formula; space group; case; functional; remark; result; measured
Al2Cr3NbC2; P3m1; -; r2SCAN+rVV10; -; D(E) averaged from about 0.2 eV below to about 0.2 eV above E_F 0.635 states/eV per atom; -
Zr3PtS6Se2; R-3m; -1.6% uniaxial deformation along [0001]; HSE06 hybrid DFT; -; "calculated E_g (direct) 1.081 eV; strain energy 1.416 meV atom⁻¹; uniaxial stress (tension positive) -1.147 GPa"; -
RhPt6Co4Fe; Pmm2; -; DFT (PBEsol); -; formation enthalpy -0.1 eV per atom; -
Co2CaAs2; I4/mmm; lattice fixed to that of YCo2As2; HSE03; -; "D(E) averaged from about 0.2 eV below to about 0.2 eV above E_F 0.305 states/eV per atom; spin polarization near E_F 5.24 %; largest local magnetic moment (spin contribution) 1.016 μ_B"; unstrained Co2CaAs2 (I4/mmm): ordered moment 0.37 μB (for Co, 10 K, saturation magnetisation)
AuCl3; P21/c; -1% uniaxial deformation along [100]; evGW0@r2SCAN; -; calculated E_g (direct) 4.109 eV; -
WMo15; Pm-3m; -; HSE06 hybrid DFT; -; D(E) averaged from about 0.4 eV below to about 0.4 eV above E_F 0.478 states/eV per atom; -
SbAlO3; R3m; -; r2SCAN meta-GGA; -; formation enthalpy -2.3 eV per atom; -
MnNiCd6; I4/mmm; at 12 GPa; OFR2; -; "D(E) averaged from about 0.4 eV below to about 0.4 eV above E_F 0.402 states/eV per atom; largest local magnetic moment (spin contribution) 3.286 μ_B"; -
BiTi2; I4/mmm; -; DFT (PBEsol); -; D(E) averaged from about 0.2 eV below to about 0.2 eV above E_F 1.226 states/eV per atom; -
Mg3Mn3Se2Te4; P3m1; -; HSE06 hybrid DFT; -; calculated energy band gap 1.6 eV; -
ramsdellite-type TiO2; -; -; GFN1-xTB (tight binding); doubtful; CBM effective mass 3.49 m_0; TiO2 (anatase, I41/amd): electron mass 1 m_e (approximate)
Ir7Ni; I4/mmm; -; SG4; without LO-TO splitting; ω_max(Γ) 215 1/cm; -
ZnRu2W; P4/mmm; -; PBEsol+DMFT; -; "largest local d moment surviving at long times in the paramagnet 0.000 μ_B; instantaneous d-shell moment (maximum over sites) 1.476 μ_B; mass enhancement m*/m 1.089"; -
BiTe; Fm-3m; -; r2SCAN meta-GGA; -; V/N 34 Å3/atom; volume 33.85 Å³/atom (diffraction)
tetragonal CHN; -; at a pressure of 1 GPa; optB86b-vdW; -; CBM effective mass 1.62 m_0; -
In3Ni2; P-3m1; -; MS1; -; D(E) averaged from about 0.2 eV below to about 0.2 eV above E_F 0.315 states/eV per atom; -